{"compound": "Mg2ScTa", "space_group": "Pmm2", "system": "+0.8% biaxial strain in the (001) plane", "method": "DFT-PBEsol", "calculated energy gap [eV]": 0.00}
{"compound": "TiO2 (anatase)", "measured": "band gap 3.2 eV (anatase, bulk value)", "method": "GW (G₀W₀@PBEsol)", "calculated energy gap [eV]": 3.61}
{"compound": "RuPtMn2", "space_group": "F-43m", "method": "DFT-PBEsol", "remark": "not the ground state; doubtful", "calculated energy gap [eV]": 0.00}
{"compound": "Cu2O", "space_group": "Pn-3m", "measured": "band gap 2.1 eV (298 K)", "method": "GW (G₀W₀@LDA)", "calculated energy gap [eV]": 1.38}
{"compound": "MgCdSe2", "space_group": "P3m1", "system": "on the lattice of MgZnSe2", "method": "vdW-DF2", "calculated energy gap [eV]": 1.39}
{"compound": "HfSSe", "space_group": "P3m1", "system": "+3% uniaxial deformation along [0001]", "method": "PBE0@PBE", "calculated energy gap [eV]": 1.94}
{"compound": "ordered Sn0.5Si0.5C", "space_group": "P3m1", "system": "ordered, space group P3m1, 25% unlike pairs", "method": "HSE06@PBE", "calculated energy gap [eV]": 2.08}
{"compound": "BaPbTi2O6", "space_group": "Amm2", "method": "DFT-PBE", "calculated energy gap [eV]": 2.26}
{"compound": "ordered Ba0.5Sr0.5HfO3", "space_group": "P4/mmm", "system": "ordered, space group P4/mmm, 67% unlike pairs", "method": "HSE06@PBE", "calculated energy gap [eV]": 5.44}
{"compound": "TlGaSeTe", "space_group": "R3m", "method": "PBE+D3(BJ)", "calculated energy gap [eV]": 0.00}
{"compound": "MgZn4CdO6", "space_group": "C2", "method": "DFT-PBEsol", "calculated energy gap [eV]": 0.70}
{"compound": "TiSi", "space_group": "Cmmm", "system": "+1.6% uniaxial deformation along [001]", "measured": "unstrained TiSi (Pnma): band gap 0 eV (metallic, no gap)", "method": "DFT-PBE", "calculated energy gap [eV]": 0.00}
{"compound": "InAl2NP2", "space_group": "I-4m2", "method": "DFT-PBEsol", "calculated energy gap [eV]": 0.20}
{"compound": "ordered W0.25Mo0.75S2", "space_group": "Imm2", "system": "-0.75% uniaxial deformation along [100]", "method": "DFT (LDA)", "calculated energy gap [eV]": 0.74}
{"compound": "ordered GaTe0.75Se0.25", "space_group": "P-6m2", "method": "PBE0@PBE", "calculated energy gap [eV]": 1.09}
{"compound": "BePbAs2", "space_group": "R3m", "method": "DFT-r2SCAN", "calculated energy gap [eV]": 0.00}
{"compound": "tetragonal ZrO2", "measured": "band gap 5.8 eV (tetragonal)", "method": "DFT-r2SCAN", "calculated energy gap [eV]": 4.61}
{"compound": "diamond (C)", "system": "-1% uniaxial deformation along [110]", "measured": "unstrained C (diamond, Fd-3m): band gap 5.5 eV (298 K)", "method": "PBE0@PBE", "calculated energy gap [eV]": 5.84}
{"compound": "ordered InP0.5As0.5", "space_group": "P-4m2", "method": "DFT-HSE06", "calculated energy gap [eV]": 0.65}
{"compound": "HfTiTaN3", "space_group": "P-3m1", "method": "DFT-PBEsol", "calculated energy gap [eV]": 0.00}
{"compound": "ordered ThNBr0.5Cl0.5", "space_group": "P21/m", "system": "+3% biaxial strain parallel to (001)", "method": "DFT (LDA)", "calculated energy gap [eV]": 2.57}
{"compound": "AgCuAl2", "space_group": "R3m", "system": "+2% biaxial strain parallel to (11-20)", "method": "DFT-r2SCAN", "calculated energy gap [eV]": 0.00}
{"compound": "ordered In0.5Ga0.25Al0.25N", "space_group": "P3m1", "system": "ordered, space group P3m1, 40% unlike pairs", "method": "HSE06@PBE", "calculated energy gap [eV]": 1.69}
{"compound": "MgZrRuIn", "space_group": "P4mm", "system": "+1.5% uniaxial strain along [110]", "method": "DFT-PBEsol", "calculated energy gap [eV]": 0.00}
{"compound": "HfSiC2", "space_group": "P3m1", "system": "-1% uniaxial deformation along [0001]", "method": "DFT-PBEsol", "calculated energy gap [eV]": 1.30}
{"compound": "cubic perovskite BaTiO3", "measured": "band gap 3.41 eV (thermal gap from high-temperature equilibrium conductivity (above 600 C), conductivity minimum vs PO2)", "method": "GW (G₀W₀@PBE)", "calculated energy gap [eV]": 3.05}
{"compound": "ordered Sn0.5Ge0.5", "space_group": "P63mc", "method": "optB88-vdW", "calculated energy gap [eV]": 0.00}
{"compound": "Ga4B3P7", "space_group": "Cm", "system": "+3% [001] uniaxial strain, lateral dimensions fixed", "method": "GLLB-SC", "calculated energy gap [eV]": 1.17}
{"compound": "CrF2", "space_group": "P21/c", "system": "(100) plane strained biaxially by +2.4%, remaining dimensions unchanged", "method": "r2SCAN0", "calculated energy gap [eV]": 5.13}
{"compound": "GeZrO4", "space_group": "P21/m", "system": "+2% [010] uniaxial strain, lateral dimensions fixed", "method": "HSE06@PBE", "calculated energy gap [eV]": 5.52}
{"compound": "FeSi-type RuSi", "space_group": "P213", "system": "at 6 GPa", "measured": "RuSi (P213) at ambient pressure: band gap 0.31 eV (activated resistivity)", "method": "PBEsol0", "remark": "doubtful: the step to a band edge, which was taken from another method's bands, may not hold here", "calculated energy gap [eV]": 1.35}
{"compound": "CaCdZnS3", "space_group": "P3m1", "system": "+1% biaxial strain parallel to (0001)", "method": "DFT-HSE06", "calculated energy gap [eV]": 2.39}